Calculated properties

compound & space group & case & functional & remark & result & experiment \\
\hline
Cu$_5$NiSn$_2$ & Amm2, no. 38 & at a pressure of 10 GPa & GGA-PBEsol & - & density of states at the Fermi level 0.368 states/eV per atom & - \\
Cu$_5$CoSn$_2$ & Pmm2, no. 25 & - & GGA-PBE & - & density of states at the Fermi level 0.560 states/eV per atom & - \\
rock salt zirconium mononitride & Fm$\bar{3}$m, no. 225 & - & GGA-PBE & - & density of states at the Fermi level 0.340 states/eV per atom; mean Fermi velocity 10.10 10⁵ m/s; shear modulus (Hill average) 150.8 GPa; Young's modulus (Hill average) 376.7 GPa; elastic constant C11 533.9 GPa; elastic constant C12 108.4 GPa & shear modulus 159 GPa (NaCl type), Young's modulus 500 GPa (cubic), C11 471 GPa (295 K, neutron scattering), C12 88 GPa (295 K, neutron scattering) \\
LiZrC$_4$ & P$\bar{1}$, no. 2 & - & GGA-PBEsol & - & density of states at the Fermi level 0.163 states/eV per atom & - \\
Sn$_2$CGe & P$\bar{4}$m2, no. 115 & at a pressure of 3 GPa & LDA & - & density of states at the Fermi level 0.080 states/eV per atom & - \\
Ga$_2$CS & R$\bar{3}$m, no. 166 & - & GGA-PBEsol & - & density of states at the Fermi level 0.316 states/eV per atom; mean Fermi velocity 6.496 10⁵ m/s & - \\
Hg6PAs3 & R-3m & - & r²SCAN & - & density of states at the Fermi level 0.431 states/eV per atom & - \\
CaZrC$_4$ & P$\bar{1}$, no. 2 & (001) in-plane biaxial strain of +1.2% & GGA-PBEsol & - & density of states at the Fermi level 0.252 states/eV per atom; energy relative to the unstrained cell 1.433 meV/atom; mean in-plane stress, positive in tension 1.515 GPa & - \\
CuNi$_2$I$_6$ & - & freestanding sheet & GGA-PBE & doubtful & density of states at the Fermi level 0.610 states/eV per atom; spin polarisation near the Fermi level 38.05 % & - \\
Al$_3$Sn & C2/m, no. 12 & - & GGA-PBE & - & density of states at the Fermi level 0.436 states/eV per atom; mean Fermi velocity 11.20 10⁵ m/s & - \\
CoSi2 & I4/mmm & - & GGA-PBEsol & - & density of states at the Fermi level 0.289 states/eV per atom; mean Fermi velocity 6.855 10⁵ m/s; energy relative to the fluorite structure 360.6 meV/atom & - \\
molybdenum mononitride (MoN) & P6$_3$/mmc, no. 194 & - & LDA (VWN) & - & density of states at the Fermi level 0.366 states/eV per atom & - \\
ZnSnN2 & P-6m2 & - & PBE+D3(BJ) & - & density of states at the Fermi level 0.285 states/eV per atom & - \\
Ru$_3$Rh$_2$Al$_5$ & P4/mmm, no. 123 & (100) in-plane biaxial strain of -2% & GGA-PBE & doubtful: the k-mesh, or the interpolation on it, may be too coarse & density of states at the Fermi level 0.556 states/eV per atom & - \\
CoAg & R$\bar{3}$m, no. 166 & at a pressure of 12 GPa & LAK & - & density of states at the Fermi level 0.416 states/eV per atom; mean Fermi velocity 6.564 10⁵ m/s; spin polarisation near the Fermi level -41.16 %; largest spin moment on one atom 2.039 μB & - \\
silicon ditelluride (SiTe$_2$) & P$\bar{3}$m1, no. 164 & - & PBE+D3(BJ) & - & density of states at the Fermi level 0.496 states/eV per atom; mean Fermi velocity 5.443 10⁵ m/s & - \\